Computed values

[GGA-PBEsol] W3TiSi8 (Immm): volume = 13 Å³/atom
[GFN1-xTB (tight binding)] GaB5N4As2 (Amm2): volume = 12 Å³/atom
[non-SCC DFTB (tight binding)] C2Si3 (Cm), -1.2% uniaxial deformation along [100]: volume = 14 Å³/atom
[GGA-PBEsol] alpha-elemental gallium, biaxially strained by -1% in the (100) plane (remark: doubtful: the k-mesh, or the interpolation on it, may be too coarse): volume = 19 Å³/atom; vs measured: unstrained Ga (Cmce): volume = 19.47 Å³/atom (diffraction)
[r²SCAN] CuCdGaO3 (P3m1): volume = 11 Å³/atom
[PET-MAD-S 1.6 (machine-learned potential)] CoNiSi4 (C2/m): volume = 13 Å³/atom
[GGA-PBE] Rb4VS4 (P-43m): volume = 34 Å³/atom
[GGA-PBE] Cs2AuInI6 (P4/mmm): volume = 43 Å³/atom